First-principles data

DFT (LDA) run on In2O2ClBr (Pmm2, orthorhombic) finished: volume = 19.7 Å³ per atom
PET-OMat-S (machine-learned potential) run on Zr3CN2 (P-3m1, trigonal), under biaxial strain of +1.5% in the (11-20) plane finished: energy relative to the unstrained cell = 7.764 meV/atom, mean in-plane stress, positive in tension = 6.580 GPa
DFT-PBEsol run on CdSnHg2Se4 (Pmmm), -1.5% biaxial strain in the (001) plane finished: energy relative to the unstrained cell = 3.559 meV/atom, mean in-plane stress, positive in tension = -1.582 GPa
DFT (LDA) run on Ge4AlInN2 (P-6m2, hexagonal) finished: volume = 16.4 Å³ per atom
GFN1-xTB (tight binding) run on SiGe7 (P-43m, cubic) finished: bulk modulus = 70 GPa
DFT-PBE run on MgBa2TeO6 (Fm-3m) finished: computed smallest direct gap = 1.824 eV
PBE+D3(BJ) run on gallium monotelluride, two-dimensional structure, biaxial strain ε_∥ = +1.5% (remark: without LO-TO splitting) finished: highest zone-center phonon frequency = 277 cm⁻¹
DFT (LDA) run on Zn4S3Se (Pm, monoclinic), uniaxially strained by -0.75% along [001] finished: mean electron effective mass = 0.16 electron masses
DFT-PBE run on CdZnS2 (R3m) (remark: without LO-TO splitting) finished: highest zone-center phonon frequency = 309 cm⁻¹
DFT-PBE run on NiMnP (P-62m, hexagonal), under biaxial strain of -1.2% in the (0001) plane finished: net magnetic moment = 0.74 μB per atom
PET-OMat-S+D3(BJ) (machine-learned potential) run on monoclinic GaInO3, 10 GPa finished: volume = 11.8 Å³ per atom [experimental value: GaInO3 (P63/mmc) at ambient pressure: volume 11.42 Å³/atom (diffraction)]
DFT (r2SCAN) run on SbB3N4 (P-6m2) (remark: doubtful: it includes the strain energy of another functional's geometry) finished: formation energy = 1.10 eV per atom
optB86b-vdW run on SnMgS2 (P4mm, tetragonal) (remark: doubtful: it includes the strain energy of another functional's geometry) finished: formation energy = -0.82 eV per atom
DFT-PBE run on indium(II) sulfide, two-dimensional structure finished: electron affinity = 4.67 eV
DFT-PBEsol run on ZnK2C2O6 (R-3m, rhombohedral) finished: lowest optical phonon at the zone centre (negative if imaginary) = 63.36 cm⁻¹, mean electronic relative permittivity = 2.858, long-wavelength refractive index (mean over directions) = 1.690, birefringence (extraordinary less ordinary index) = -0.217
DFT (LDA) run on PdCo2Fe (P4mm, tetragonal), under biaxial strain of +3.6% in the (110) plane finished: density of states within about 0.2 eV of the Fermi level = 0.920 states/eV per atom, mean Fermi velocity = 3.232 10⁵ m/s, spin polarisation near the Fermi level = -59.95 %, largest spin moment on one atom = 2.717 μB
DFT-PBE run on TaHf3C4 (P4/mmm, tetragonal) finished: density of states within about 0.2 eV of the Fermi level = 0.184 states/eV per atom
DFT-PBEsol run on palladous bromide, two-dimensional structure finished: work function = 5.35 eV
PET-OMat-S (machine-learned potential) run on ZnMgO2 (P3m1, trigonal), under biaxial strain of -1% in the (0001) plane finished: volume = 12.2 Å³ per atom
HSE06@PBE run on NaLiTa2O4 (P-3m1), +1.6% biaxial strain in the (0001) plane finished: computed band gap = 1.98 eV
DFT-PBE run on ZnK4CSe (R3m, rhombohedral), under biaxial strain of -3% in the (0001) plane finished: energy relative to the unstrained cell = 7.147 meV/atom, mean in-plane stress, positive in tension = -1.263 GPa
DFT-PBE run on L12 InPt3 finished: bulk modulus = 197 GPa
r2SCAN+rVV10 run on L11 CuNi (R-3m, rhombohedral), 3 GPa (remark: doubtful) finished: net magnetic moment = 0.12 μB per atom
DFT (r2SCAN) run on PtMnGe (P4_2/mmc, tetragonal) finished: volume = 17.8 Å³ per atom